Calculated properties

C8H20Cu2I2N4S4 (P-1) | r2SCAN+rVV10 | average volume per atom: 12.0 Å^3/atom; vs lab value: volume 12.75 Å³/atom (296 K, diffraction)
Ag6GeSO8 (I41/amd), +1% biaxial strain in the (001) plane | DFT (r2SCAN) | strain component in the direction normal to (001): -1.279 %
monoclinic Ba2BiTaO6, under uniaxial strain of +2% in the [100] direction | DFT-PBEsol | average volume per atom: 15.7 Å^3/atom
CaInSbSe (R3m) | DFT-PBEsol | calculated band gap: 0.54 eV
NbB2F8 (C2/m), on the lattice of VB2F8 | DFT (LDA) | DOS near EF (about ±0.4 eV): 0.738 states/eV per atom
Pb3Hg2S4Te (R3m), at 4 GPa | DFT-PBEsol | DOS near EF (about ±0.2 eV): 0.107 states/eV per atom
In8Bi2AsP3 (Pm) | r2SCAN+rVV10 | average volume per atom: 24.7 Å^3/atom
chalcopyrite MgSiP2 (I-42d) | DFT (r2SCAN) | hole conductivity effective mass (directional harmonic mean): 0.370 m_e
Ti3Pt2NiGe3 (P3m1) | DFT-PBEsol | average volume per atom: 16.4 Å^3/atom
VSn2Se6 (P-31m) | r2SCAN+rVV10+SOC (remark: not the ground state; doubtful) | DOS near EF (about ±0.2 eV): 0.411 states/eV per atom
CoSi2 (C2/m) | hybrid DFT (HSE06) | DOS near EF (about ±0.2 eV): 0.285 states/eV per atom
SiHBr3 (P63) | HSE06+D3 (remark: without LO-TO splitting) | ω_max(Γ): 2310 cm⁻¹
TaRhNi4 (F-43m) | hybrid DFT (HSE06) | formation energy from the elements: -0.20 eV per atom
MgFe2TaO6 (R3) | CHGNet 0.3.0 (machine-learned potential) (remark: not the ground state) | K0: 123 GPa
MoGa2SbO8 (Cmmm) | DFT-PBEsol (remark: not the ground state) | calculated band gap: 0.00 eV
Sc2Fe2CoAl (C2/m), (100)-plane biaxial strain: -2% | PBEsol+DMFT | maximum dynamically screened moment of a d shell in the paramagnetic state: 1.060 Bohr magnetons | max. d-shell μ_inst: 2.001 Bohr magnetons | mass enhancement factor: 2.215
Ba3PSb (Pmmn) | DFT-PBEsol | formation energy from the elements: -1.05 eV per atom
CsAlTe2 (Ama2) | r2SCANh | calculated direct band gap: 3.191 eV
BaIrPtO6 (P312), (0001)-plane biaxial strain: +0.5% | DFT (r2SCAN) | average volume per atom: 15.5 Å^3/atom
MnPtCo4 (Cmmm) | AM05 | DOS near EF (about ±0.2 eV): 0.872 states/eV per atom | spin polarization around the Fermi energy: -41.16 % | largest on-site spin moment: 3.213 Bohr magnetons
As2S2Se (R3m), (0001)-plane biaxial strain: -1% | HSE06+D3 | calculated direct band gap: 1.287 eV | elastic strain energy: 2.058 meV atom⁻¹ | average in-plane normal stress (+ tensile, − compressive): -1.571 GPa
Ag2CaSiS4 (Pmn21) | PBE0 | calculated direct band gap: 3.949 eV
CsScS2 (P63/mmc), at 1.5 GPa | hybrid DFT (HSE06) | calculated band gap: 2.64 eV
Cd5Hg3Se6Te2 (R3m), uniaxial ε_[1-100] = +1.5%, ε⊥ = 0 | HISS | calculated direct band gap: 0.506 eV | elastic strain energy: 1.678 meV atom⁻¹ | uniaxial stress σ (positive in tension): 1.183 GPa
MgNi2Sb (Fm-3m) | DFT (r2SCAN) | K0: 129 GPa
Cd3HfSe2Br6 (P21/c) | DFT-PBEsol | formation energy from the elements: -1.04 eV per atom
La2P (I4/mmm) | DFT (r2SCAN) | density: 6.236 g/cm3 | mean nearest-neighbour (NN) spacing: 3.107 Å | a: 4.392 Å | c-axis length: 17.05 Å | P-site bond length averaged over the 9 nearest neighbours: 3.189 Å
Ga5P3Se3 (Pmm2) | DFT-PBEsol | electron effective mass: 0.20 m_e
dolomite CaMgC2O6, under uniaxial strain of +1.6% in the [11-20] direction | DD-r2SCANH | calculated direct band gap: 10.28 eV
MgVI4 (P2/m) | HSE06+D3(BJ) | calculated band gap: 3.63 eV
In4Al2P5As (P3m1) | evGW@r2SCAN | calculated band gap: 1.68 eV
La5V2O12 (C2/m), AFM stacking of FM (110) layers | DFT (r2SCAN) | magnetic moment: 0.05 μ_B/atom